| formula | space group | case | method | remark | result | measured |
|---|---|---|---|---|---|---|
| CdZnGeO4 | No. 26 | - | PBEsol | - | hole effective mass (harmonic mean over directions) 1.740 mₑ | - |
| In4As3P | No. 215 | - | r²SCAN | - | hole effective mass (harmonic mean over directions) 0.059 mₑ | - |
| alpha-GeS | - | +1% uniaxial strain along [001] | GLLB-SC | - | hole effective mass (harmonic mean over directions) 0.547 mₑ | unstrained GeS (orthorhombic layered, Pnma): hole mass = 2.44 m_e (along c, 77 K, ARPES) |
| InGa3Te4 | P3m1 | - | PBE+D3(BJ) | doubtful: the gap is so narrow that the bands may be inverted | hole effective mass (harmonic mean over directions) 0.089 mₑ | - |
| In2Ga2AlN5 | No. 44 | +2% biaxial strain in the (001) plane | PBEsol | - | hole effective mass (harmonic mean over directions) 0.259 mₑ; strain energy 6.077 meV atom⁻¹; mean in-plane stress (negative in compression) 3.806 GPa | - |
| Be3CdS2Te2 | No. 160 | - | PBE | - | hole effective mass (harmonic mean over directions) 0.363 mₑ; G_Hill 31.95 GPa; polycrystalline Young's modulus (Hill) 81.44 GPa; elastic stiffness constant C11 101.7 GPa; elastic stiffness constant C12 39.64 GPa | - |
| ScAl3N4 | No. 156 | - | LDA | - | hole effective mass (harmonic mean over directions) 1.333 mₑ | - |
| MgCd2ZnTe4 | No. 82 | +0.5% biaxial strain in the (001) plane | PBE | - | hole effective mass (harmonic mean over directions) 0.221 mₑ; strain energy 0.170 meV atom⁻¹; mean in-plane stress (negative in compression) 0.206 GPa | - |
| AlCl3 | No. 148 | - | r2SCAN+rVV10 | doubtful | hole effective mass (harmonic mean over directions) 2.115 mₑ | - |
| Cs2HgCl4 | No. 4 | +1.6% biaxial strain in the (010) plane, other dimensions held | PBEsol | doubtful | hole effective mass (harmonic mean over directions) 1.458 mₑ | - |
| wurtzite InP | P63mc | - | PBEsol | - | hole effective mass (harmonic mean over directions) 0.143 mₑ; G_Hill 31.95 GPa; polycrystalline Young's modulus (Hill) 82.66 GPa; elastic stiffness constant C11 113.1 GPa; elastic stiffness constant C12 48.97 GPa | InP (F-43m): shear modulus = 33 GPa, Young's modulus = 89 GPa; InP (P63mc): hole mass = 0.81 m_e (nanostructure, along c, magneto-photoluminescence up to 29 T) |
| GeSiO4 | No. 187 | - | PBEsol | doubtful | hole effective mass (harmonic mean over directions) 1.827 mₑ | - |